Al₂As₂Ga₃P₃ (Imm2) | HSE06 | calculated smallest direct gap: 2.021 eV | hole mass (harmonic mean over directions): 0.260 m_e
B3 BeS, +2% uniaxial strain along [001], other dimensions held | M06-SX | calculated smallest direct gap: 7.090 eV | energy relative to the unstrained cell: 2.733 meV/atom | uniaxial stress, positive in tension: 3.302 GPa
InS₂Tl-II | vdW-DF2 | calculated smallest direct gap: 0.636 eV [expt.: InS2Tl (monoclinic layered, C2/c): smallest direct gap = 2.28 eV (300 K, optical measurements)]
calcium bismuth oxide Ca₂Bi₂O₇ (C2/m) | LDA | calculated smallest direct gap: 1.161 eV
PbSb2O6-type CaO₆Sb₂ | HSE06@PBE | calculated smallest direct gap: 4.855 eV
Mg₂S₄Si (I4̄2m) | DD-r2SCANH | calculated smallest direct gap: 6.013 eV
cadmium carbide Cd₂C₃ (C2/m), on the lattice of Mg2C3 | HSE06 | calculated smallest direct gap: 2.077 eV
barium indium oxide Ba₂In₂O₅ (Ima2), +2% biaxial strain in the (001) plane | DD-PBE0+SOC | calculated smallest direct gap: 2.666 eV [expt.: Ba2In2O5 (Ima2): optical gap = 2.94 eV (at an unstated temperature, by diffuse reflectance spectroscopy, on a polycrystal)]
tetragonal O₃PbTi (P4mm), -3.6% uniaxial strain along [100], other dimensions held | HSE06 | calculated smallest direct gap: 3.630 eV
AlAs₅GaIn₂Sb (Cm), +4.5% uniaxial strain along [001], other dimensions held | HSE06 | calculated smallest direct gap: 1.081 eV
HfSnSSe3 (P3m1), at 1 GPa | LDA (remark: doubtful: the gap is so narrow that the bands may be crossed or inverted) | calculated smallest direct gap: 1.056 eV
Na₃PTe₄ (I4̄3m) | TPSSh | calculated smallest direct gap: 0.379 eV
OsSeTe (Pmn2₁) | HSE06 | calculated smallest direct gap: 1.697 eV
Cl₂Cs₂F₄S (I4/m) | HSE06 | calculated smallest direct gap: 3.154 eV
cooperite (PtS), -1.5% biaxial strain in the (100) plane | r2SCAN+SOC | calculated smallest direct gap: 0.694 eV [expt.: unstrained PtS (tetragonal, B17, P42/mmc): optical gap = 0.8 eV (polycrystal)]
tetragonal SiS2 (I-42d), -1.5% uniaxial strain along [001] | HSEsol | calculated smallest direct gap: 4.231 eV